DFT results

According to r2SCAN, Ni7Zn [Fm-3m] (remark: doubtful) has a magnetic moment per atom of 0.53 Bohr magnetons per atom.
According to PBEsol, LiCrSe2 [R-3m] has a magnetic moment per atom of 0.75 Bohr magnetons per atom.
According to PBEsol, MnAg9Au2 [P4/mmm] (on the lattice of MnPd9Au2) has a magnetic moment per atom of 0.33 Bohr magnetons per atom.
According to PBEsol+SOC, SrFeSb2O6 [R3] (on the lattice of CaFeSb2O6) has a magnetic moment per atom of 0.40 Bohr magnetons per atom.
At the PBEsol level, LiMgPdSn-type MnFeCoGa (ε_biax = +0.75% in the (001) plane) shows a magnetic moment per atom of 0.76 Bohr magnetons per atom. In experiments on unstrained MnFeCoGa (F-43m), the saturation moment per atom is 0.8 μB (5 K, SQUID magnetometry).
At the WC level, L12-ordered CoPt3 (+1% [001] uniaxial strain) shows a magnetic moment per atom of 0.69 Bohr magnetons per atom. As measured, unstrained Co0.25Pt0.75 (Pm-3m) has a saturation moment per atom of 0.61 μB.
According to HSE06, Mn2FeGa [F-43m] (remark: doubtful) has a magnetic moment per atom of 0.29 Bohr magnetons per atom. Measurements on Mn2FeGa (tetragonal Heusler (D0_22-type), I4/mmm) find a saturation moment per atom of 0.1775 μB (5 K, magnetometry).
According to AM05, Sc6Ru4FeCo [P4/mmm] has a magnetic moment per atom of 0.12 Bohr magnetons per atom.